DFT results

Compound, Symmetry, System, Functional, Remark, Highest phonon wavenumber at q = 0 (without LO–TO splitting) [1/cm], experimental value
AuAlO2, Pna2_1, -, MACE-MPA-0 (machine-learned potential), without LO-TO splitting, 784, -
antifluorite Li2O, -, "ε_[110] = +0.8%, uniaxial", PBEsol, without LO-TO splitting, 538, "unstrained Li2O (antifluorite, Fm-3m): highest zone-centre phonon 520 cm⁻¹ (powder, Raman spectroscopy)"
Mg2Hg4Se5S, Cm, -, HSE06, without LO-TO splitting, 334, -
ZrPd2, I4/mmm, with the lattice vectors of TiPd2, N12, without LO-TO splitting, 206, -
CaMgScIn, F-43m, -, r²SCAN, without LO-TO splitting, 231, -
ordered Cs0.5K0.5AlPb, P4mm, -, SevenNet-0 (machine-learned potential), without LO-TO splitting, 208, -
RhSn2, Fm-3m, -1% biaxial strain in the (001) plane, PBEsol, without LO-TO splitting, 168, -
In2GaP3, P3m1, -, r²SCAN, without LO-TO splitting, 363, -
LaHfGe, P4/nmm, -, PET-OMat-S (machine-learned potential), without LO-TO splitting, 163, -
L12 TiIr3, Pm-3m, -, r²SCAN, without LO-TO splitting, 209, -
Ag2PbSiS2Se2, Fmm2, -, LDA, without LO-TO splitting, 507, -
zinc-blende GaSb, F-43m, +2% biaxial strain in the (001) plane, PBEsol, without LO-TO splitting, 214, "unstrained GaSb (zinc blende, F-43m): highest zone-centre phonon 225.6 cm⁻¹ (Raman scattering)"
RbBrF2, P6_3/mmc, -, r²SCAN+D3(BJ), without LO-TO splitting, 507, -
Cu2ZnSnS2Te2, Fmm2, -, PET-OMat-S (machine-learned potential), without LO-TO splitting, 268, -
ZrAgAl, P-6m2, "ε_[0001] = +0.75%, uniaxial", PBEsol, without LO-TO splitting, 315, -
TaW5, Cmmm, under 3 GPa, HSE06, without LO-TO splitting, 233, -
ordered Sr0.75Ca0.25F2, I4/mmm, -, PBEsol, without LO-TO splitting, 360, -
AsS2, C2/m, -, rVV10, without LO-TO splitting, 448, -
Na4Zn, I4/mmm, -, HSE06, without LO-TO splitting, 131, -
Sr2LaBiO6, R-3, -, SevenNet-l3i5 (machine-learned potential), without LO-TO splitting, 597, -
TiRuAl2, F-43m, at 12 GPa, r²SCAN, without LO-TO splitting, 421, -
Ti3MnFe2, P4/mmm, -, r²SCAN, without LO-TO splitting, 372, -
W2HfSi2C5, P3m1, -, r²SCAN, without LO-TO splitting, 837, -
ordered Sn0.25Si0.75, Cm, "+3% (001) biaxial strain, out-of-plane dimension fixed", HSE06, without LO-TO splitting, 463, -
chalcopyrite AgAlS2, -, -, PBEsol, without LO-TO splitting, 435, -
V4WFe, Cmmm, -, r²SCAN, without LO-TO splitting, 343, -
MgY2Ag, Fm-3m, -, PBEsol, without LO-TO splitting, 232, -
CsMg4As3, P4/mmm, -, PET-OMAD-S (machine-learned potential), without LO-TO splitting, 299, -
La3GaO6, Cmc2_1, under 12 GPa, r²SCAN, without LO-TO splitting, 684, -
ordered Cd0.8Zn0.2S0.8Se0.2, R3m, -, Stillinger-Weber (force field), without LO-TO splitting, 423, -
Ti2Rh, I4/mmm, "-3.6% (001) biaxial strain, out-of-plane dimension fixed", PBEsol, without LO-TO splitting, 373, -
ordered Sr0.5Ca0.5ZnCl4, I-4, shear strain of +1.8% between the [001] and [110] directions, PBEsol, without LO-TO splitting, 290, -